Q: What does rev-vdW-DF2 give for Ni substituting for Co (site 2 of 4) in TaNbW2Co8 [P3m1] (1 in 24) (remark: doubtful: it includes the strain energy of another functional's geometry)?
A: The substitutional energy is 0.09 eV.

Q: What does DFT (PBEsol) give for a (101)-oriented alpha-tellurium dioxide surface (4.1 Å thick)?
A: The ionization potential (IP) is 5.83 eV.

Task: estimate the r2SCAN meta-GGA result for substitutional Pb on the Ag site in cesium silver bismuth chloride double perovskite [Fm-3m] (substitution level 1/4) (remark: doubtful).
Answer: substitutional energy 0.68 eV

Task: estimate the DFT-LDA result for substitutional P on the Se site (site 3 of 6) in ordered GeS0.125Se0.75Te0.125 [P1] (substitution level 1/12).
Answer: calculated highest occupied to lowest unoccupied eigenvalue gap 0.000 eV

Q: What does HSE06 hybrid DFT give for SrCaAuAsO6 [Cm]?
A: The mean nearest-neighbour (NN) distance of strontium for a coordination number of 8 is 2.604 angstrom and the mean nearest-neighbour (NN) distance of calcium for a coordination number of 8 is 2.560 angstrom.

Q: What does r2SCAN meta-GGA give for a neutral Sn vacancy (next to 12 Ag) in Ag11CuSn3Sb [Pmm2] (32-atom cell, from the pure elements)?
A: The formation enthalpy is 1.02 eV.

Q: What does DFT-LDA give for a (100)-oriented Ca2Hf3O8 surface [C2/m] (5.2 Å thick)?
A: The ionization potential (IP) is 4.48 eV.

Q: What does GAM give for a neutral O vacancy in spinel manganese dioxide (24-atom host supercell) (remark: not the ground state)?
A: The total spin moment per cell is 26 μ_B and the highest spin magnetic moment among all atomic sites is 3.488 μ_B.

Q: What does AM05 give for VMoSi2Ge2 [Aem2] (remark: doubtful: it includes the strain energy of another functional's geometry)?
A: The enthalpy of mixing ΔH_mix from the Cmme end members VMoGe4 and VMoSi4 is 25.32 meV per atom.

Task: estimate the PET-OMat-S (machine-learned potential) result for Y2Ag2Sn [P4/mbm].
Answer: Voigt–Reuss–Hill shear modulus 25.52 GPa, E_VRH 68.01 GPa, elastic constant C11 102.2 GPa, elastic constant C12 54.85 GPa, elastic constant C13 54.85 GPa and elastic constant C33 80.36 GPa

Q: What does r2SCAN+SOC give for Sr3Rh8B6 [Fmmm]?
A: The average DOS within approximately ±0.4 eV of the Fermi level is 0.262 states/eV per atom.

Task: estimate the DFT (PBEsol) result for a (010)-oriented Ca2RhGeSn surface [C2/m] (8.8 Å thick).
Answer: average DOS within approximately ±0.2 eV of the Fermi level 0.513 states/eV per atom

Task: estimate the r2SCAN meta-GGA result for substitutional Co on the Pd site (site 2 of 2) in NaPd3Ge2 [Imma] (substitution level 1/18).
Answer: a 7.271 angstrom, unit-cell edge length b 9.979 angstrom, c 5.774 angstrom, average distance from the dopant site to its 4 nearest neighbors 2.378 angstrom and volumetric strain based on volume per atom -1.078 %

Q: What does DFT (PBEsol) give for a (010)-oriented LuNi surface [Pnma] (4.0 Å thick)?
A: The work function φ is 3.46 eV.

Q: What does HSE06 hybrid DFT give for ordered Pb4MgTe2.5S0.5Se2 [Amm2]?
A: The formation enthalpy is -0.59 eV/atom.

Task: estimate the MACE-MPA-0 (machine-learned potential) result for Ru2Co2Cu4Al7Cd [I4mm] (closely spaced dopants).
Answer: energy of the pair relative to the two isolated defects -1.011 eV

Q: What does DFT-LDA give for ScZrZn2 [Fm-3m]?
A: The bulk modulus B is 107 GPa.

Task: estimate the DFT-LDA result for the (001) surface of Hf2CuSi4 [Cmcm] (9.1 Å film) (remark: doubtful: it includes the strain energy of another functional's geometry).
Answer: surface formation energy 2.26 J m⁻²

Task: estimate the DFT (PBEsol) result for a neutral Al vacancy in La2CuAl3 [P63/mmc] (relative to the pure elements, supercell of 36 atoms).
Answer: formation enthalpy 2.02 eV

Task: estimate the r2SCAN meta-GGA result for a neutral Rh vacancy (next to 4 Ga and 4 Sc) in ScRh4Ga3 [Pmmm] (relative to the pure elements, supercell of 32 atoms).
Answer: formation enthalpy 1.69 eV

Task: estimate the r2SCAN meta-GGA result for substitutional Cr on the Pd site in PdIn [Pm-3m] (substitution level 1/16).
Answer: substitutional energy 1.62 eV

In the lab, bulk WB2 (P63/mmc) shows a band gap of 0 eV (metallic, no gap).
Q: What does HSE06 hybrid DFT give for a (11-20) slab of WB2 (tungsten diboride) [R-3m] (11.7 Å thick)?
A: The calculated energy band gap is 0.00 eV.

Q: What does HSE06 hybrid DFT give for substitutional Ga on the Sc site in Sc6TeO12 [R-3] (substitution level 1/12)?
A: The calculated width of the largest electronic gap close to EF is 5.400 eV and the calculated highest occupied to lowest unoccupied eigenvalue gap is 5.400 eV.

Task: estimate the Stillinger-Weber (force field) result for the (11-20) surface of Hg3ZnTe4 [R3m] (11.3 Å film).
Answer: surface formation energy 0.47 J m⁻²